Simulation summary

We ran PET-OMAD-S (machine-learned potential) on rock-salt KI (at 4 GPa) and found that its shear modulus (Hill average) is 7.94 GPa, its Young's modulus (Hill average) is 21.89 GPa, its elastic constant C11 is 75.70 GPa, its elastic constant C12 is 7.33 GPa, its elastic constant C44 is 0.98 GPa and its Poisson's ratio (Hill average) is 0.379. In the lab, KI (Fm-3m) at ambient pressure shows a Young's modulus of 14 GPa, a C11 of 27.4 GPa (single crystal), a C12 of 4.3 GPa (adiabatic) and a Poisson's ratio of 0.3. In the lab, KI (NaCl type, Fm-3m) at ambient pressure shows a C44 of 3.73 GPa (single crystal, 298 K). In the lab, KI (cubic, Fm-3m) at ambient pressure shows a shear modulus of 6.2 GPa.

When TaSiC2 (P-4m2) is calculated with GGA-PBEsol (remark: without LO-TO splitting), the highest zone-center phonon is 725 cm-1.

We ran GGA-PBE on hexagonal ZrTe (P-6m2) and found that its mean Fermi velocity is 2.761 10⁵ m/s.

We ran optB88-vdW on TiRu (R-3m) and found that its density of states within about 0.4 eV of the Fermi level is 0.335 states/eV per atom.

We ran GGA-PBEsol on C15 HfW2 (+0.5% uniaxial deformation along [111]) and found that its resistivity times mean free path, ρλ (along c) is 14.66 10⁻¹⁶ Ω m², its energy relative to the unstrained cell is 0.386 meV/atom and its uniaxial stress, positive in tension is 1.383 GPa.

We ran vdW-DF-cx on Heusler ScNi2Sn (Fm-3m) and found that its density of states within about 0.2 eV of the Fermi level is 0.621 states/eV per atom and its mean Fermi velocity is 3.732 10⁵ m/s.

When antifluorite Rb2S (Fm-3m) (at 4 GPa) is calculated with DFT-LDA (remark: without LO-TO splitting), the highest zone-center phonon is 208 cm-1.

We ran GGA-PBEsol on rhombohedral Ba2NH (R-3m) (biaxial ε_∥ = +0.5%, (0001) plane) and found that its strain normal to the (0001) plane is -0.367 %.

When orthorhombic ordered Zr0.25Hf0.75C (Pmmm) is calculated with GGA-PBEsol, the density of states within about 0.2 eV of the Fermi level is 0.144 states/eV per atom.

When cubic Co3NiAl4 (Im-3m) is calculated with GGA-PBEsol, the volume is 11.4 Å³/atom.

When tetragonal AuAg (P4/mmm) is calculated with GGA-PBEsol, the density is 15.11 g/cm³, the mean distance to the nearest neighbour is 2.854 Å, the lattice constant a is 2.854 Å, the lattice constant c is 4.115 Å and the mean distance from the Ag site to its 12 nearest neighbours is 2.872 Å.

When tetragonal TiIrCoAl (P4mm) is calculated with GGA-PBEsol, the density is 10.33 g/cm³, the mean distance to the nearest neighbour is 2.542 Å, the lattice constant a is 2.964 Å, the lattice constant c is 5.966 Å and the mean distance from the Ir site to its 14 nearest neighbours is 2.773 Å.

We ran GGA-PBEsol on rhombohedral Ni3Se2 (remark: without LO-TO splitting) and found that its highest zone-center phonon is 285 cm-1.

When B3 AlAs (ε_biax = +1.5% in the (110) plane, all other strains zero) is calculated with r2SCAN+D3(BJ), the lowest optical phonon at the zone centre (negative if imaginary) is 349.9 cm⁻¹.

We ran r²SCAN on cubic LiZnF3 (Pm-3m) (remark: doubtful) and found that its hole mass (harmonic mean over directions) is 1.295 m_e.

We ran HSE06@PBE on tetragonal Li2CaGeO4 (I-42m) and found that its calculated band gap is 6.11 eV.

When elpasolite Cs2NaScF6 (Fm-3m) is calculated with HSE, the calculated smallest direct gap is 9.486 eV.

When cubic ordered LiBr0.75Cl0.25 (Pm-3m) is calculated with LAK, the calculated band gap is 6.59 eV.

We ran GGA-PBEsol on TiAl3-type TaGa3 (using the TaAl3 cell parameters) and found that its density of states within about 0.2 eV of the Fermi level is 0.214 states/eV per atom, its shear modulus (Hill average) is 83.19 GPa, its Young's modulus (Hill average) is 206.5 GPa, its elastic constant C11 is 223.7 GPa, its elastic constant C12 is 93.41 GPa and its elastic constant C13 is 73.68 GPa.

We ran GGA-PBEsol on hexagonal Ti3Sb (P6_3/mmc) and found that its formation energy is -0.41 eV/atom.

We ran r²SCAN on GaAlN2 (R-3m) and found that its calculated smallest direct gap is 3.546 eV.

When B3 BeTe (biaxial ε_∥ = +0.8%, (001) plane) is calculated with GW (G₀W₀@PBE), the calculated smallest direct gap is 4.587 eV. As measured, unstrained BeTe (F-43m) has a smallest direct gap of 4.1 eV (298 K).

When trigonal TiRu3Ta2 (P-3m1) is calculated with MACE-MPA-0 (machine-learned potential), the elastic constant C44 is 25.71 GPa, the Poisson's ratio (Hill average) is 0.440, the longitudinal speed of sound in a polycrystal is 4.401 km/s, the transverse speed of sound in a polycrystal is 1.439 km/s and the elastic Debye temperature is 196.1 K.

When rosiaite (PbSb2O6) (biaxial ε_∥ = +1%, (0001) plane) is calculated with HSE06@PBE, the calculated band gap is 2.91 eV. In the lab, PbSb2O6 (P-31m) shows an optical gap of 3.54 eV (taking the edge as indirect, at an unstated temperature, by diffuse reflectance, on a powder).

We ran rSCAN on K4H3Br (Pm-3m) and found that its electron effective mass is 0.55 m_e.

When B1 LaS (biaxial ε_∥ = -2.4%, (001) plane) is calculated with GGA-PBEsol, the lowest optical phonon at the zone centre (negative if imaginary) is 260.6 cm⁻¹ and the electrons' mean free path at 300 K is 8.935 nm.

We ran GGA-PBEsol on ScPbSe2 (P4/mmm) and found that its density is 6.992 g/cm³, its mean distance to the nearest neighbour is 2.892 Å, its mean distance from Sc to its 6 nearest neighbours is 2.898 Å and its mean distance from Pb to its 6 nearest neighbours is 2.898 Å.

When ZnTe (F-43m) (+1.6% biaxial strain in the (001) plane, other dimensions held) is calculated with revPBE (remark: without LO-TO splitting), the highest zone-center phonon is 153 cm-1. Measurements on unstrained ZnTe (zinc blende, F-43m) find a highest zone-centre phonon of 177 cm⁻¹ (single crystal, 300 K, off-resonance Raman).

We ran DFT-LDA on hcp Zn (P63/mmc) (at 10 GPa) and found that its density of states within about 0.2 eV of the Fermi level is 0.138 states/eV per atom.

We ran GGA-PBE on trigonal K2PtC2 (P-3m1) and found that its lowest optical phonon at the zone centre (negative if imaginary) is 50.93 cm⁻¹.

We ran HSEsol on tetragonal HfSiO4 (I4_1/amd) and found that its calculated band gap is 7.18 eV. Experiment gives HfSiO4 (amorphous) a band gap of 6.0 eV.

When rock-salt YSe (Fm-3m) (biaxial ε_∥ = -2%, (001) plane) is calculated with PET-MAD-S 1.6 (machine-learned potential), the energy relative to the unstrained cell is 12.59 meV/atom and the mean in-plane stress, positive in tension is -4.473 GPa.